Calculated properties

| compound | space group | system | experimental value | theory | remark | theoretical band gap [eV] |
|---|---|---|---|---|---|---|
| In4GaAs5 | I-4 | in the In4GaP5 lattice | In0.8Ga0.2As (alloy, zinc blende, F-43m): band gap = 0.55 eV (film, 77 K, photoluminescence) | BLYP | - | 0.27 |
| SrGaTlS4 | P4/nbm | - | - | HSE06 | - | 2.76 |
| Cs2Li2TiTe4 | C222 | - | - | DD-RSH-CAM | - | 2.69 |
| Cd2HgZnSe4 | Pmm2 | - | - | PBEsol+D3(BJ) | - | 0.33 |
| ZnHgS2 | Pmn2_1 | biaxial ε_∥ = +0.75%, (001) plane | - | M06-2X | - | 3.93 |
| Ta3AuZn2 | P4/mmm | - | - | r²SCAN | - | 0.00 |
| Au5Cu | Pmmm | - | - | LDA | - | 0.00 |
| ZrSe2 | Pbca | - | ZrSe2 (1T, P-3m1): band gap = 1.2 eV | evGW@r2SCAN | - | 1.37 |
| Be3Hg2SSe4 | R3m | - | - | HSE06 | - | 0.77 |
| Li2MgCdSb2 | P-4m2 | - | - | LDA | - | 0.99 |
| InGaAl2O6 | R-3 | uniaxial [0001] strain of -0.5% | - | HSE06 | - | 5.02 |
| V2Pt | Fmmm | - | - | r2SCAN+SOC | - | 0.00 |
| Cd4SSe2Te | Cm | - | - | r²SCAN | - | 0.89 |
| ScAlN2 | R3m | - | - | HSE06 | - | 4.18 |
| Pb2SbAsO4I2 | Amm2 | - | - | evGW0@r2SCAN | - | 2.76 |
| CaAuN | P4_2/mmc | - | - | PBEsol | - | 0.00 |
| Zr3Mg | Pmmm | - | - | r²SCAN | - | 0.00 |
| HfVWSi6 | Fmm2 | - | - | HSE06 | - | 0.00 |
| BaSeI | Immm | on the lattice of BaTeI | - | evGW0@PBEsol | - | 3.99 |
| Hg3S2Se | C2/c | in the Pb3S2Se lattice | - | r2SCANh | - | 0.92 |
| Pt2Fe7 | P-31m | - | - | TM | - | 0.00 |
| GeSe | Cmcm | - | GeSe (Pnma): band gap = 1.0 eV (single crystal, optical absorption) | HISS+SOC | doubtful | 0.24 |
| MnFe2Co3 | P4/mmm | +2.4% biaxial strain in the (110) plane, other dimensions held | - | HSE06 | - | 0.00 |
| AgPd | I41/amd | - | - | LDA (VWN) | - | 0.00 |